EAM (force field) run on Ti₂MoPd in Fm3̄m finished: volume = 16.9 Å^3/atom
HSE06+D3(BJ) run on TaMoSSe3 in P3m1 finished: theoretical bandgap energy = 0.00 eV
SevenNet-l3i5 (machine-learned potential) run on TiAl₂ in P6/mmm finished: volume = 16.3 Å^3/atom [experiment: TiAl2 (Cmmm): volume 16.09 Å³/atom (diffraction)]
r2SCAN+rVV10 run on LiAgAl2Te4 in I-42m (remark: doubtful) finished: electron effective mass m* = 0.20 m₀
LMBJ run on NaLiCdTiO₄ in I4̄ finished: theoretical bandgap energy = 5.43 eV
rev-vdW-DF2 run on GaRhF₆ in R3̄ (remark: doubtful) finished: hole effective mass (harmonic mean over directions) = 6.292 m₀
DFT-HSE06 run on Ru₂Al₃ in I4/mmm, applied [100]–[001] shear of +2.25% finished: average DOS within approximately ±0.2 eV of the Fermi level = 0.182 states/eV per atom, total energy per atom referenced to zero strain = 2.407 meV atom⁻¹, shear stress τ = 2.641 GPa
DFT-HSE06 run on La₆BiO₁₂ in R3̄ finished: theoretical bandgap energy = 0.00 eV
rVV10 run on SrCdAsI in R3̄m, biaxially strained by -1% in the (0001) plane finished: theoretical smallest direct gap = 0.626 eV
DFT-r2SCAN run on AuAlS2 in C2/c finished: enthalpy of formation = -0.84 eV per atom
DFT-HSE06 run on Hf₂TiNbGe₂ in P4̄m2 (remark: doubtful: it includes the strain energy of another functional's geometry) finished: enthalpy of formation = -0.75 eV per atom
PBEsol+DMFT run on MnFe2Ni in R-3m finished: maximum PM-phase persistent d-shell moment = 2.981 μ_B, maximum equal-time d-shell moment = 3.327 μ_B
DFT-r2SCAN run on Ti₄Se₅ in I4/m finished: enthalpy of formation = -1.20 eV per atom
GW (G₀W₀@r2SCAN) run on wurtzite BeSe finished: theoretical smallest direct gap = 5.524 eV [experiment: BeSe (zincblende, F-43m): smallest direct gap 5.5 eV (direct gap at zone centre)]
DFT-HSE06 run on scrutinyite-type SnO₂ finished: volume = 11.8 Å^3/atom [experiment: SnO2 (P42/mnm): volume 11.92 Å³/atom (diffraction)]
MS1 run on MnCo2Al3 in Cmmm (remark: not the ground state) finished: average DOS within approximately ±0.4 eV of the Fermi level = 0.460 states/eV per atom, maximum local spin moment = 2.930 μ_B
DFT (LDA) run on SnSi₂Ge₃ in P3m1 finished: enthalpy of formation = 0.09 eV per atom
r2SCAN+rVV10 run on Al₂AsSbO₈ in Cmmm finished: theoretical smallest direct gap = 2.412 eV
DFT-r2SCAN run on InBN2 in P-4m2 finished: theoretical smallest direct gap = 1.123 eV
DFT-PBEsol run on Rh₃Pd₃Zn₃InGa₂ in Cmm2, at 4 GPa finished: theoretical bandgap energy = 0.00 eV
vdW-DF-cx run on V3MoW in Cmcm (remark: doubtful: it includes the strain energy of another functional's geometry) finished: enthalpy of formation = -0.09 eV per atom
PET-MAD-S 1.6 (machine-learned potential) run on MgSnPAs in I2₁2₁2₁ finished: G_VRH = 23.90 GPa, Hill Young's modulus E_H = 62.59 GPa, ν_H = 0.309, polycrystalline P-wave velocity = 4.709 km s⁻¹, isotropic aggregate V_S = 2.474 km s⁻¹, Debye temperature from elastic constants = 276.4 K
PBEsol+SOC run on TiZrIn in I4mm finished: average DOS within approximately ±0.2 eV of the Fermi level = 0.707 states/eV per atom, ⟨v_F⟩ = 3.115 10⁵ m/s
r2SCAN+D3(BJ)-ATM run on K₂BaMo₂O₈ in R3̄m (remark: doubtful) finished: hole effective mass (harmonic mean over directions) = 4.288 m₀
MACE-MPA-0 (machine-learned potential) run on Ga2Al3P3As2 in R3m finished: volume = 21.8 Å^3/atom
GAM run on TaNbAs₄ in Cm, under uniaxial strain of +3% in the [001] direction (remark: without LO-TO splitting) finished: highest optical phonon frequency at Γ = 264 cm^-1
r2SCAN+D3(BJ) run on Pt2Br5ClI2 in Cm (remark: doubtful) finished: hole effective mass (harmonic mean over directions) = 1.407 m₀
TPSS run on Al₂B₃N₄As in Imm2, at the lattice parameters of Al₂B₃N₄P finished: theoretical smallest direct gap = 0.294 eV
DFT (LDA) run on Mg₅HgO₆ in P6̄m2 finished: volume = 12.1 Å^3/atom
DFT-PBEsol run on SrHfO₃ in Cmcm, biaxially strained by -2% in the (001) plane finished: lowest zone-center optical phonon frequency (negative if imaginary) = -76.82 cm^-1, one-third of the trace of the high-frequency dielectric tensor = 4.496, polarization-averaged long-wavelength refractive index = 2.120
PET-OMat-S (machine-learned potential) run on RbHS in Cmc2₁, at 3 GPa finished: volume = 22.4 Å^3/atom
DD-PBE0 run on RbNaLi2Te2 in P4mm finished: theoretical bandgap energy = 3.11 eV